Within PBEsol+DMFT at 600 K with J = 0.78 eV and a fixed double counting, paramagnetic, LuCrCoSi2 [P4/nmm] (j: 0.78, double counting: fixed, bands: pbesol, kelvin: 600) is found to have a DMFT-calculated electronic gap of the paramagnet of 0.0 eV, a largest long-lived local moment of the paramagnet along a single axis from dynamical mean-field theory of 2.60 μ_B and a maximum DMFT instantaneous local moment √⟨m_z²⟩ of 3.15 μ_B. triclinic RuPoBr6 [P-1] was studied in HSE06+D3, where its calculated E_g equals 0.9 eV. LiIr2B [P4/mmm] was studied in r2SCAN meta-GGA, where its volumetric mass density equals 13.82 g/cc, its decomposition energy ΔE_d (compound minus competing phases) equals 516 meV/atom, its E_coh per atom equals 5.42 eV per atom and its density of states at the Fermi level equals 0.67 per eV per atom. Within r²SCAN+U, orthorhombic BeAl2VO6 [Pnma] (remark: the magnetic order is undecided) is found to have a highest magnetic moment on any atom of 0.79 μ_B, a magnetisation μ_0M of 0.13 T and a FM stabilisation energy against the most favourable competing order of 0.0 meV per magnetic atom. Within r2SCAN meta-GGA, monoclinic CaMnZnP2 [P21/m] is found to have a bulk modulus B_0 of 69 GPa. triclinic Mg2MnWN4 [P-1] was studied in r2SCAN meta-GGA, where its volume equals 10 Å3/atom. The (11-20) surface of trigonal Li6Ni2CuN3 [P-31m] was studied in r2SCAN meta-GGA, where its surface energy equals 0.5 J/m2. Experimentally, CaCrO3 (orthorhombic GdFeO3-type perovskite, Pnma) has an ordered moment of 1.38 μB (powder, for Cr, 1.8 K, zero-field muon spin rotation). Within r²SCAN+U, tetragonal CaCrO3 [P4/mbm] is found to have a highest magnetic moment on any atom of 1.61 μ_B, a magnetisation μ_0M of 0.00 T and a FM stabilisation energy against the most favourable competing order of -50 meV per magnetic atom.